Formula, Space group, Case, Theory, Remark, Result, measured
hafnium tungsten oxide HfWO5, Pmn2_1, -, RPBE, doubtful, directionally averaged hole effective mass (harmonic mean) 1.590 m_e, -
strontium aluminum tin oxide SrAl2SnO6, R32, -, DFT-r2SCAN, -, electron band mass 0.32 m_e, -
LaYSc2O6, P-3m1, -, MACE-MPA-0 (machine-learned potential), -, ΔEf -3.6 eV/atom, -
ruthenium titanium sulfide RuTiS4, Cmmm, -, PW91, -, N(E) within ~0.2 eV of EF 0.615 states/eV per atom, -
hafnium niobium nitride Hf4NbN5, I4/mmm, "+2.4% biaxial strain parallel to (100), zero out-of-plane strain", revPBE, doubtful, N(E) within ~0.2 eV of EF 0.348 states/eV per atom, -
yttrium niobium oxide YNbO4, P-4m2, -, DFT-PBEsol, doubtful, electron band mass 0.62 m_e, -
tetragonal WSi2, I4/mmm, -, DFT (LDA), -, total DOS at the Fermi energy 0.076 states/eV per atom, -
PdV2S4Se2, -, 2D sheet, DFT-PBE, -, nearest-neighbor distance averaged over all atoms 2.396 angstrom; out-of-plane distance between the outermost atoms 3.527 angstrom; lattice parameter a 3.115 angstrom; b-axis lattice constant 18.21 angstrom; mean distance d_avg of the 7 nearest atoms from the V site 2.460 angstrom, -
anatase-type SnO2, I41/amd, at 9 GPa, DFT-PBEsol, -, D_calc 6.385 g/cm3, "SnO2 (cassiterite, P42/mnm) at ambient pressure: density = 6.95 g/cm³ (single crystal)"
indium aluminum nitride In2AlN3, Cmc2_1, uniaxially strained by -1% along [010], RPBE, -, computed band gap 0.9 eV, -
beta-Fe2PO5, I41/amd, -0.8% uniaxial strain along [001], DFT-r2SCAN, -, net spin moment 0.0 μB per atom, -
antiperovskite MnFe3N, -, -, TPSS, -, N(E) within ~0.2 eV of EF 0.596 states/eV per atom; electron spin polarization in an energy window around EF -43.46 %; largest on-site spin moment 3.650 Bohr magnetons, -
HfSi2, Fm-3m, -, DFT-r2SCAN, -, average volume per atom 20 Å^3/atom, HfSi2 (Cmcm): volume = 16.23 Å³/atom (diffraction)
thulium antimonide TmSb, F-43m, -, DFT-PBE, -, average volume per atom 43 Å^3/atom, TmSb (Fm-3m): volume = 28.14 Å³/atom (diffraction)
Ca2ZnGe3H2, Pm, -, PET-OMat-S (machine-learned potential), without LO-TO splitting, top zone-centre optical mode 1242 cm-1, -
lead tin titanium oxide PbSnTi2O6, P4/mmm, -, DFT-PBEsol, -, D_calc 7.192 g/cm3; nearest-neighbor distance averaged over all atoms 2.113 angstrom; lattice parameter a 3.910 angstrom; unit-cell parameter c 7.818 angstrom; mean distance d_avg of the 6 nearest atoms from the Ti site 1.955 angstrom, -